rhombohedral MnBiO3 (R3, rhombohedral); r2SCAN+rVV10 (remark: not the ground state); maximum site-projected spin moment 4.350 Bohr magnetons; vs measured: MnBiO3 (monoclinic perovskite, C2): ordered moment 3.2 μB (for Mn, 20 K, neutron powder diffraction)
rhombohedral NiPt3S8 (R-3m, rhombohedral), +1.6% biaxial strain in the (10-10) plane; rev-vdW-DF2; atomic volume 19.7 Å³/atom
Mg7CdO8 (R-3m); r2SCAN; reciprocal of the direction-averaged inverse hole effective mass 4.723 m₀
cubic Co3SmB (Pm-3m, cubic), on the lattice of SmRh3B; SevenNet-l3i5 (machine-learned potential); incompressibility 41 GPa
tetragonal InRu4Mg5 (P4/mmm, tetragonal); r2SCAN; crystal density 6.517 g/cc; average nearest-neighbor distance ⟨dNN⟩ 2.716 Å; lattice constant a 3.331 Å; unit cell dimension c 14.71 Å; average distance from the Mg site to its first coordination shell 2.868 Å
hexagonal NiFeSb (P-62m, hexagonal); TPSS (remark: not the ground state); ΔEf 0.11 eV atom⁻¹
tetragonal In2Sr3O6 (I4/mmm, tetragonal); HSE06; power reflection coefficient at 589 nm 9.538 %; refractive index n (λ = 589 nm) 1.894; extinction coefficient κ (λ = 589 nm) 0.000; refractive index n (λ = 193 nm) 2.209; extinction coefficient κ (λ = 193 nm) 0.363
monoclinic AlBNP (C2/m, monoclinic), at 15 GPa; HSE06; effective mass of electrons 0.46 m₀
tetragonal V2CuSi2 (P4/mbm, tetragonal); SevenNet-0 (machine-learned potential) (remark: without LO-TO splitting); highest-frequency Γ mode without LO–TO splitting 428 cm-1
trigonal Zn3Hg4MgS8 (P3m1, trigonal); GAM; reciprocal of the direction-averaged inverse hole effective mass 0.386 m₀
tetragonal AlAgMg2Te4 (I-42m, tetragonal), -1.5% biaxial strain in the (100) plane; LDA; theoretical Eg^dir 1.560 eV
trigonal Al2In2STe3 (P3m1, trigonal), +1% biaxial strain in the (0001) plane; LDA; effective mass of electrons 0.14 m₀
CsRbMnCl4Br2 (I-4m2); HSE06; magnetization M 0.33 μB/atom
CeIrAl4Ga2 (P4/mmm), at 3 GPa; r2SCAN-L; electronic DOS in a window of about ±0.2 eV centered on the Fermi energy 0.831 states/eV per atom
trigonal Ge3Se2Te (P3m1, trigonal); HSE06; theoretical Eg^dir 0.812 eV
triclinic Ga3W2 (P-1, triclinic), on the lattice of V2Ga3; PBEsol (remark: doubtful: it relaxed to a cell whose proportions differ from the given one's by over 8%); electronic DOS in a window of about ±0.2 eV centered on the Fermi energy 0.549 states/eV per atom
Mn4CoPd15 (P4/mmm); SOGGA; magnetization M 1.07 μB/atom
FeP (I4/mmm); r2SCAN; electronic DOS in a window of about ±0.4 eV centered on the Fermi energy 0.778 states/eV per atom; shear modulus (VRH average) 49.43 GPa; Young's modulus E in the Hill approximation 128.8 GPa; maximum site-projected spin moment 2.711 Bohr magnetons; Poisson's ratio (Voigt–Reuss–Hill average) 0.303; longitudinal wave velocity of the polycrystalline aggregate 5.761 km/s; vs measured: FeP (MnP-type orthorhombic, helimagnetic, Pnma): ordered moment 0.37 μB (for Fe, neutron diffraction)
tetragonal Bi2Ti2Sr2OF2 (I4/mmm, tetragonal); r2SCAN; ΔEf -2.36 eV atom⁻¹
tetragonal SnRb2Br2I2 (I4/mmm, tetragonal), on the lattice of Rb2GeBr2I2; r2SCAN; average nearest-neighbor distance ⟨dNN⟩ 3.098 Å; mean Sn-site bond distance (CN = 6) 2.882 Å
orthorhombic Hf2SiGeO8 (Cmmm, orthorhombic); PBEsol; incompressibility 243 GPa
Au2PBi (I-42d), on the lattice of In2PBi; PBEsol; electronic DOS in a window of about ±0.2 eV centered on the Fermi energy 0.780 states/eV per atom
hexagonal Mo2WTaSe8 (P-6m2, hexagonal), -1.5% biaxial strain in the (0001) plane; r2SCAN+rVV10; lattice strain Δd/d0 of the (0001) planes 0.638 %
hexagonal TiHfAsSb (P6_3mc, hexagonal); PBEsol; softest optical mode frequency at q = 0 (negative if unstable) 71.88 cm-1
Zr2Si (I4/mcm), -1.2% uniaxial strain along [110]; HSE06; theoretical energy band gap 0.00 eV; vs measured: unstrained Zr2Si (tetragonal, I4/mcm): band gap 0 eV (metallic, no gap)
orthorhombic NiCoFe2Mn (Fmm2, orthorhombic), +1% uniaxial strain along [010]; HSE06; electronic DOS in a window of about ±0.2 eV centered on the Fermi energy 0.361 states/eV per atom; spin polarisation near the Fermi level -42.98 %; maximum site-projected spin moment 3.541 Bohr magnetons
trigonal CoZnKH6 (P312, trigonal); PBEsol; effective mass of electrons 1.27 m₀
orthorhombic ordered Sc0.2Al0.8N (Immm, orthorhombic), -1.2% biaxial strain in the (001) plane; r2SCAN; lattice constant a 2.877 Å; unit cell dimension b 4.149 Å; unit cell dimension c 14.67 Å; crystal density 4.228 g/cc; average nearest-neighbor distance ⟨dNN⟩ 2.010 Å; shortest Al nearest-neighbour distance 1.979 Å
hexagonal AuScCd (P-62m, hexagonal), on the lattice of MgScAu; PBEsol; electronic DOS in a window of about ±0.2 eV centered on the Fermi energy 0.761 states/eV per atom
hexagonal SnAl4C2Se (P-6m2, hexagonal); PBEsol; electronic DOS in a window of about ±0.2 eV centered on the Fermi energy 0.157 states/eV per atom
tetragonal SnCuPd2 (P4/mmm, tetragonal), at 2 GPa; HSE06; theoretical energy band gap 0.00 eV
orthorhombic SnPb4Se2Te3 (Imm2, orthorhombic), +1.5% biaxial strain in the (010) plane; PET-OMat-S (machine-learned potential); atomic volume 33.7 Å³/atom